Calculated properties

DFT-PBEsol predicts that lead zirconium platinum selenide (Pb3ZrPtSe7) (#107) has a V/N of 26.8 Å³ per atom.
revPBE gives Pb3SSeTe (#44) a V/N of 31.9 Å³ per atom.
DFT-PBE predicts that Sc2In2AlN5 (Imm2) (+2.25% shear strain between [100] and [010]) has an effective mass of electrons of 0.18 mₑ.
DFT-r2SCAN predicts that S3O4 (#47) (remark: doubtful: it includes the strain energy of another functional's geometry) has an E_f of 0.15 eV per atom.
DFT-PBEsol predicts that Ga3AlP3Sb (#38) (remark: doubtful: it includes the strain energy of another functional's geometry) has an E_f of -0.28 eV per atom.
DFT-PBEsol gives Ba (Im-3m) a Poisson's ratio νH in the Hill approximation of 0.222. When it is measured, the Poisson's ratio is 0.28 (bcc, polycrystal, derived from measured elastic moduli).
PBE+D3(BJ) predicts that SnS2 (tin disulfide) (#227) has a structural energy difference relative to the P63mc form of 4.48 meV per atom.
PBE+D3(BJ) predicts that HgMgS2 (P3m1) has an E_f of -0.83 eV per atom.
GFN1-xTB (tight binding) predicts that SnSi7C8 (#156) has a bulk modulus B0 of 201 GPa.
PET-OMat-S (machine-learned potential) predicts that hcp tantalum (remark: without LO-TO splitting) has a highest-frequency Γ mode without LO–TO splitting of 182 cm^-1.
PET-OMat-S (machine-learned potential) predicts that rock-salt RbBr (Fm-3m) has a V/N of 43.3 Å³ per atom. As measured, it has a volume of 40.65 Å³/atom (diffraction).
DFT-PBE gives Ni3ZnSi (Pm-3m) a V/N of 14.7 Å³ per atom.
MACE-MPA-0 (machine-learned potential) predicts that AgCd2CCl (#123) has a lowest zone-center optical phonon frequency (negative if imaginary) of 22.11 cm^-1.
DFT-PBE predicts that palladium platinum germanide (PdPt3Ge4) (#6) (+2.25% biaxial strain in the (010) plane, other dimensions held) has an average nearest-neighbour interatomic distance of 2.534 angstrom, a min. Ge–1NN distance of 2.524 angstrom and a maximum first-shell Ge–neighbour separation r_max of 2.760 angstrom.
PET-MAD-S 1.6 (machine-learned potential) gives RbPbIClBr (#47) a V/N of 42.4 Å³ per atom.
DFT-PBEsol predicts that Ba2AlTaO6 (barium aluminum tantalate) (#225) (remark: doubtful) has a harmonic average of the effective mass of holes over crystal directions of 1.191 mₑ.